Computed values

Q: What does HSE06+D3(BJ)-ATM give for ordered ZnS0.75Se0.25 [Pm]?
A: The calculated min. direct gap is 2.949 eV.

Task: estimate the r2SCAN result for ThGeSe [I4/mmm] (+2.4% uniaxial strain along [100], other dimensions held).
Answer: average nearest-neighbor distance ⟨d_NN⟩ 3.014 angstrom, shortest Th–neighbor distance in the first coordination shell 3.067 angstrom and longest Th bond length in the first coordination shell 3.166 angstrom

Q: What does PBE+D4 give for cubic double perovskite AlSr2SbO6 (remark: doubtful)?
A: The directionally averaged hole effective mass (harmonic mean) is 0.943 m_e.

Q: What does LDA give for CoAuCuIn [F-43m] (-3.6% biaxial strain in the (110) plane, other dimensions held) (remark: doubtful)?
A: The maximum local spin moment is 0.007 μB and the mean in-plane stress (negative in compression) is -18.40 GPa.

Q: What does rev-vdW-DF2 give for PbGeSSe [Pm]?
A: The average distance from the Pb site to its 3 nearest neighbors is 2.927 angstrom.

Q: What does WC give for SnFe3 [P6_3/mmc] (spins alternating (0001) planes) (remark: doubtful: it includes the strain energy of another functional's geometry)?
A: The total energy with respect to the ferromagnetically initialised solution is 156.8 meV per Fe atom.

Task: estimate the MACE-MPA-0 (machine-learned potential) result for ordered Hf0.5Ti0.5Si [P2_1/m].
Answer: average volume per atom 16 Å³ per atom

Task: estimate the PBEsol result for antifluorite Na2Te.
Answer: directionally averaged hole effective mass (harmonic mean) 0.617 m_e

Q: What does PBE give for LiInO [C2/m] (remark: without LO-TO splitting)?
A: The maximum zone-center phonon frequency (no LO-TO splitting) is 627 cm^-1.

Q: What does PBE give for In6Al2N7As [Cm]?
A: The unit-cell edge length a is 24.35 angstrom, the b lattice parameter is 3.508 angstrom, the lattice constant c is 6.175 angstrom, the density is 5.960 g/cm^3, the average nearest-neighbor distance ⟨d_NN⟩ is 2.102 angstrom and the ∠(a, c) of the conventional cell is 104.6 degrees.

Task: estimate the PBE result for Tl3ClBr2 [P-6m2] (+2.4% biaxial strain in the (0001) plane, other dimensions held).
Answer: directionally averaged hole effective mass (harmonic mean) 0.479 m_e, E(ε) − E(0) 3.936 meV atom⁻¹ and mean in-plane stress (negative in compression) 0.722 GPa

Q: What does LDA give for Ta2WGe3 [Cmcm] (remark: doubtful: it includes the strain energy of another functional's geometry)?
A: The enthalpy of formation is 0.3 eV/atom.

Task: estimate the LAK result for ordered In1.5Al0.5BN3 [Cm].
Answer: electron band mass 0.22 m_e

Q: What does LDA+U give for perovskite MnRbF3?
A: The maximum local spin moment is 4.632 μB.

Task: estimate the HSE06@PBE result for ordered GaP0.25As0.75 [Amm2].
Answer: calculated min. direct gap 1.196 eV
Measurements on GaP0.25As0.75 (alloy, F-43m) find a band gap of 1.72 eV (film, photoluminescence).

Q: What does PBE0 give for ordered PbZr0.5Ti0.5O3 [I4mm]?
A: The calculated band-gap energy is 4.1 eV.